First-principles data

We ran r2SCAN meta-GGA on InSc3O6 [Pm] (remark: doubtful) and found that its hole effective mass m_h* harmonically averaged over directions is 1.350 m0. When Cu4GeP10 [R3m] is calculated with MACE-MPA-0 (machine-learned potential), the isotropic shear modulus μ (Hill approximation) is 32.60 GPa, the Young's modulus E in the Hill approximation is 82.10 GPa, the elastic stiffness c11 is 94.04 GPa, the elastic stiffness c12 is 23.56 GPa, the elastic stiffness c13 is 35.70 GPa and the elastic stiffness c33 is 150.9 GPa. When cubic LaAlO3 [Pm-3m] (+4.5% biaxial strain in the (111) plane) is calculated with PBE+D3(BJ), the E_strained − E_unstrained is 56.87 meV per atom and the avg. in-plane stress (+ = tension) is 17.41 GPa. When ZrTi3O8 [C222] is calculated with GFN1-xTB (tight binding), the atomic volume is 10.8 A^3/atom. When NiMo6S8 [R-3, no. 148] (under 8 GPa pressure) is calculated with DFT (PBEsol), the density of states within about 0.4 eV of the Fermi energy is 0.591 states/eV per atom and the highest spin moment of any atom is 0.000 μ_B. When AlGa3N4 [P3m1, no. 156] (+2% biaxial strain parallel to (0001)) is calculated with GFN1-xTB (tight binding), the atomic volume is 13.2 A^3/atom. We ran HSE06@PBE on Ga3Al3P2As4 [P3m1] and found that its theoretical direct gap E_g,dir is 1.800 eV. When ZrAl2BaO6 [Imm2, no. 44] is calculated with MACE-MPA-0 (machine-learned potential) (remark: without LO-TO splitting), the highest optical phonon frequency at Γ is 728 cm-1. When MoZrBa2O6 [Fm-3m, no. 225] (under uniaxial strain of -3.6% in the [111] direction) is calculated with SevenNet-l3i5 (machine-learned potential), the atomic volume is 14.6 A^3/atom. When RuLaBa2O6 [R-3, no. 148] is calculated with AM05, the net spin moment is 0.30 Bohr magnetons per atom. We ran DFT (PBEsol) on hcp Cu [P63/mmc] (+1% biaxial strain in the (11-20) plane) (remark: without LO-TO splitting) and found that its highest optical phonon frequency at Γ is 252 cm-1. We ran HSEsol on AlIn3O6 [R3, no. 146] and found that its theoretical direct gap E_g,dir is 3.103 eV. When Mg3ZnF8 [Imm2] is calculated with DFT (PBEsol), the ρ is 3.623 g/cm^3, the ⟨d_NN⟩ is 1.992 Å, the lattice parameter a is 6.576 Å, the unit cell dimension b is 6.576 Å and the unit-cell parameter c is 12.31 Å. We ran DFT (PBE) on anatase-type SnO2 [I41/amd] and found that its electron effective mass is 0.21 m0. In the lab, SnO2 (P42/mnm) shows an electron mass of 0.3 m_e (density-of-states). We ran PBEsol+D3(BJ) on vacancy-ordered double perovskite Cs2SnCl6 [Fm-3m] (+1.5% biaxial strain in the (001) plane, other dimensions held) and found that its theoretical energy gap is 2.60 eV. When unstrained Cs2SnCl6 (Fm-3m) is measured, the optical gap is 4.39 eV (powder, UV-vis absorption edge). When LiSi [Immm, no. 71] is calculated with AM05, the theoretical energy gap is 0.00 eV. When Hg2SSe [P3m1] (-2.4% biaxial strain in the (0001) plane) is calculated with DFT-LDA, the E_strained − E_unstrained is 7.242 meV per atom and the avg. in-plane stress (+ = tension) is -1.765 GPa. When monoclinic ZrO2 (+0.75% biaxial strain parallel to (001)) is calculated with AM05 (remark: doubtful), the hole effective mass m_h* harmonically averaged over directions is 2.442 m0. We ran DFT (PBEsol) on Ga3Li [Pm-3m, no. 221] (remark: doubtful) and found that its mean Fermi velocity ⟨v_F⟩ is 12.35 10⁵ m/s. We ran DFT (PBEsol) on CrTa2C3 [Immm, no. 71] (+1% biaxial strain parallel to (001)) and found that its density of states within about 0.2 eV of the Fermi energy is 0.371 states/eV per atom, its spin polarization near the Fermi level is 16.95 %, its highest spin moment of any atom is 2.057 μ_B, its E_strained − E_unstrained is 3.891 meV per atom and its avg. in-plane stress (+ = tension) is 6.085 GPa. When Y6ScInN8 [R-3m] is calculated with PET-OMAD-S (machine-learned potential), the atomic volume is 13.7 A^3/atom. When ZrTiVN3 [P-3m1] (P-3m1 order with 0% unlike pairs) is calculated with rSCAN (remark: doubtful: it includes the strain energy of another functional's geometry), the total-energy difference E − E(ordered P3m1) is 1.031 meV per atom. When Bi4Au [Ccce, no. 68] (keeping the AuSn4 lattice) is calculated with DFT (PBEsol), the density of states within about 0.2 eV of the Fermi energy is 0.488 states/eV per atom. When wurtzite CdS [P63mc] is calculated with DFT (PBE), the atomic volume is 26.1 A^3/atom. Measurements on it find a volume of 25.12 Å³/atom (diffraction). We ran DFT (PBEsol) on Hg3SeTe2 [I-4m2, no. 119] and found that its atomic volume is 32.6 A^3/atom. We ran DFT-LDA on Ni4CoSi10 [I4/mmm, no. 139] (under uniaxial strain of -1% in the [100] direction) and found that its density of states within about 0.4 eV of the Fermi energy is 0.239 states/eV per atom. When W2ZnCaO8 [P2, no. 3] is calculated with DFT-LDA, the electron effective mass is 3.21 m0. We ran PET-MAD-S 1.6 (machine-learned potential) on PbZr2SiO8 [I-4m2, no. 119] (under uniaxial strain of +1.6% in the [001] direction) and found that its E_strained − E_unstrained is 3.246 meV per atom and its uniaxial normal stress (compression negative) is 5.193 GPa. When GaScN2 [P4/mmm, no. 123] (under 12 GPa pressure) is calculated with DFT (PBE), the lattice parameter a is 3.062 Å, the unit-cell parameter c is 4.353 Å, the ρ is 5.806 g/cm^3, the ⟨d_NN⟩ is 2.165 Å, the minimum first-shell coordination distance d_min of Ga is 2.165 Å and the longest Ga–neighbour distance in the first coordination sphere is 2.177 Å. When spinel ZnCr2S4 [Fd-3m] is calculated with DFT-LDA, the highest spin moment of any atom is 2.764 μ_B. We ran r2SCAN meta-GGA on InScN2 [P4/mmm, no. 123] (remark: doubtful) and found that its hole effective mass m_h* harmonically averaged over directions is 0.534 m0. When AuMgNa4 [I422, no. 97] is calculated with PET-OMAD-S (machine-learned potential), the ΔE_f is -0.09 eV atom⁻¹.